At the HSE level, C18H16N2 (P-1) shows a theoretical bandgap of 2.9 eV.
According to HSE, Cs2TlAg3Cl6 (P4/mmm) has a theoretical bandgap of 2.0 eV.
According to HSE, IrTlK2Br6 (R-3) has a theoretical bandgap of 2.7 eV.
At the r²SCAN level, RhTaTi3 (C2/m) shows a theoretical bandgap of 0.0 eV.
At the HSE level, DyNaFr2Br6 (Fm-3m) (remark: 4f levels left out) shows a theoretical bandgap of 5.6 eV.
According to r²SCAN, orthorhombic SnCu4S4 has a theoretical bandgap of 0.0 eV. In experiments on it, the band gap is 0.92 eV.
According to HSE, CaV2HP3O12 (P21/c) has a theoretical bandgap of 2.9 eV.
According to HSE, tin diselenide (Ibam) has a theoretical bandgap of 2.1 eV. Experiment gives SnSe2 (P-3m1) a band gap of 1.2 eV (300 K, optical absorption).
According to HSE, K7SrY2B15O30 (R32) has a theoretical bandgap of 6.2 eV.
According to r²SCAN, Ag6Cl5F (C2/m) has a theoretical bandgap of 1.1 eV.
At the HSE level, SrB2C2 (I4/mcm) shows a theoretical bandgap of 0.9 eV.
At the r²SCAN+rVV10 level, Ba2CuO2I (P21/m) shows a theoretical bandgap of 2.6 eV.
According to HSE, InGa2F9 (P321) has a theoretical bandgap of 6.9 eV.
According to HSE, Sn3RaS4 (Pm) has a theoretical bandgap of 1.3 eV.
According to HSE, RhScCl6 (C2) has a theoretical bandgap of 3.4 eV.
At the HSE level, Mg2Ca2As2O (I4/mmm) shows a theoretical bandgap of 1.7 eV.
According to HSE, Tm2PrK3Se6 (C2/m) (remark: 4f levels left out) has a theoretical bandgap of 2.7 eV.
At the HSE level, K2Na2ThSe4 (C2/m) shows a theoretical bandgap of 3.0 eV.
At the r²SCAN level, IrRuF6 (R-3) shows a theoretical bandgap of 0.7 eV.
According to r²SCAN, PdAgSe4 (P2/c) has a theoretical bandgap of 0.0 eV.
At the r²SCAN level, Hf2V2Rh (I4/mmm) shows a theoretical bandgap of 0.0 eV.
At the HSE level, Ba6TeSe4 (Cmcm) shows a theoretical bandgap of 0.0 eV.
At the HSE level, lanthanum chloromolybdate (C2/m) shows a theoretical bandgap of 4.1 eV.
At the r²SCAN+rVV10 level, SnCdRb2Se4 (I-42m) shows a theoretical bandgap of 2.2 eV.